Q: What does DFT-PBEsol give for fluorite cadmium(II) fluoride (Fm-3m)?
A: The calculated band gap is 2.9 eV.
As measured, it has a band gap of 8.0 eV (approximate).

Q: What does B3LYP give for PbMg2N2 (P-3m1) (remark: doubtful: the step to a band edge, which was taken from another method's bands, may not hold here)?
A: The calculated band gap is 1.0 eV.

Q: What does DFT (LDA) give for YScGaN3 (P3m1) (at the lattice parameters of YScInN3)?
A: The calculated band gap is 0.9 eV.

Task: estimate the hybrid DFT (HSE06) result for LiO3Br (R3m).
Answer: calculated band gap 5.3 eV

Task: estimate the DFT (r2SCAN) result for KO3Br (R3m).
Answer: calculated band gap 4.1 eV

Task: estimate the DFT (LDA) result for rock-salt KBr (Fm-3m).
Answer: calculated band gap 4.3 eV
In experiments on it, the band gap is 7.4 eV.

Task: estimate the rSCAN result for MgAgAs-type TiPtGe.
Answer: calculated band gap 1.1 eV

Task: estimate the DFT-PBEsol result for TiSi2C3 (P3m1) (+1.5% biaxial strain in the (0001) plane, other dimensions held).
Answer: calculated band gap 1.3 eV

Q: What does GW (G0W0 from PBE) give for rutile SnO2 (P42/mnm) (+3% biaxial strain in the (001) plane)?
A: The calculated band gap is 1.9 eV.
When unstrained SnO2 (rutile, P42/mnm) is measured, the band gap is 3.5 eV.

Q: What does DFT-PBEsol give for InAl2P3 (P3m1)?
A: The calculated band gap is 1.2 eV.

Q: What does r2SCAN+SOC give for B2 RhY (Pm-3m)?
A: The calculated band gap is 0.0 eV.

Q: What does DFT (r2SCAN) give for beryllium tungstate (F-43m)?
A: The calculated band gap is 5.1 eV.